Computed values

When TiSiC2 in P-4m2 (at 10 GPa) is calculated with PET-OMat-S (machine-learned potential), the volume per atom is 11.4 Å^3/atom.
When orthorhombic Hf2TiSi6 (hafnium titanium silicide) in C222, no. 21 is calculated with r²SCAN, the electron-phonon coupling constant λ is 0.411 and the electron MFP at room temperature is 8.380 nm.
When TiSnS3Se in Pm is calculated with HSE06+D3(BJ), the volume per atom is 20.8 Å^3/atom.
We ran MACE-MPA-0 (machine-learned potential) on tetragonal Ru-Co compound RuCo8 in I4/mmm, no. 139 and found that its lowest zone-centre optic mode frequency (negative when imaginary) is 137.7 cm^-1.
We ran r²SCAN on Zr3Hf2AlC2 in P3m1 and found that its calculated density is 7.984 g/cc, its mean nearest-neighbour distance is 2.491 angstrom, its cell length a is 3.278 angstrom, its c is 15.23 angstrom and its average of the 3 shortest interatomic distances from the Hf site is 2.279 angstrom.
We ran RPA@r2SCAN on ScTi2InC in P4/mmm and found that its formation energy from the elements is -0.62 eV per atom.
When Sr2PdGa3 in P-6m2 is calculated with SevenNet-0 (machine-learned potential), the bulk elastic modulus is 38 GPa.
We ran HISS on trigonal ordered Sn0.25Si0.25Ge0.5 in P3m1, no. 156 and found that its computed lowest direct bandgap is 0.411 eV.
We ran PBEsol on monoclinic HfV2PtS8 (hafnium vanadium platinum sulfide) in C2/m, no. 12 (keeping the HfSn2PtS8 lattice) and found that its lowest zone-centre optic mode frequency (negative when imaginary) is -212.9 cm^-1.
We ran HSE06 on tetragonal Ti-Ru-Pd compound Ti4RuPd in P4/mmm, no. 123 and found that its formation energy from the elements is -0.59 eV per atom.
When trigonal Sn3SSe5 in P3m1, no. 156 is calculated with r2SCAN+rVV10, the computed lowest direct bandgap is 1.220 eV. When Sn3SSe5 (alloy, P-3m1) is measured, the optical gap is 1.41 eV (300 K, piezoreflectance).
We ran rVV10 on tetragonal YMnSi (yttrium manganese silicide) in P4/nmm, no. 129 and found that its volume per atom is 18.4 Å^3/atom.
We ran PBEsol on tetragonal Zr-Mg compound Zr2Mg in I4/mmm, no. 139 (keeping the Zr2Cd lattice) (remark: doubtful) and found that its ρλ along the c-axis is 20.20 10⁻¹⁶ Ω m².
We ran PBE0-1/3 on InGaS3 in Cmc21 (-3% uniaxial strain along [100], other dimensions held) and found that its computed electronic band gap is 4.20 eV. In experiments on unstrained InGaS3 (P61), the band gap is 2.73 eV (imaging spectroscopic ellipsometry).
When CaV2O6 in C2/m is calculated with HSE06, the formation energy from the elements is -2.73 eV per atom. Experimentally, CaV2O6 (C2/m) has a formation enthalpy of -2330 kJ/mol (298 K).
When Sn2CuIn in P4/mmm is calculated with PBEsol, the single-crystal elastic constant C13 is 60.34 GPa, the single-crystal elastic constant C33 is 60.74 GPa, the single-crystal elastic constant C44 is 11.46 GPa and the isotropic Poisson ratio (VRH) is 0.460.
We ran WC on tetragonal Nb-Fe compound Nb2Fe in I4/mcm, no. 140 and found that its computed electronic band gap is 0.00 eV.
When tetragonal Ag2MgSiTe4 in I-42m, no. 121 is calculated with PBEsol, the lowest zone-centre optic mode frequency (negative when imaginary) is 29.69 cm^-1.
When tetragonal Ta-Mo compound TaMo8 in I4/mmm, no. 139 (shear strain of +0.75% between the [001] and [100] directions) is calculated with v2-sregTM, the electronic density of states near the Fermi level (within about 0.2 eV) is 0.517 states/eV per atom.
When Rh2Sb in P63/mmc is calculated with HSE06, the computed electronic band gap is 0.00 eV.
When monoclinic OsRuFe2P8 (osmium ruthenium iron phosphide) in C2/m, no. 12 (+2% [001] uniaxial strain, lateral dimensions fixed) is calculated with SevenNet-0+D3(BJ) (machine-learned potential), the total energy per atom referenced to zero strain is 6.209 meV/atom and the uniaxial stress (tension positive) is 7.442 GPa.
When orthorhombic BaAg2SnS4 (barium silver tin sulfide) in I222, no. 23 is calculated with HISS, the computed lowest direct bandgap is 2.625 eV.
We ran PBEsol+SOC on Fe2BiNbO6 in R3 and found that its highest spin moment of any atom is 3.577 μB and its maximum absolute local orbital moment is 0.067 μB.
When Co3ZnC in Pm-3m is calculated with MACE-MPA-0 (machine-learned potential), the formation energy from the elements is -0.03 eV per atom.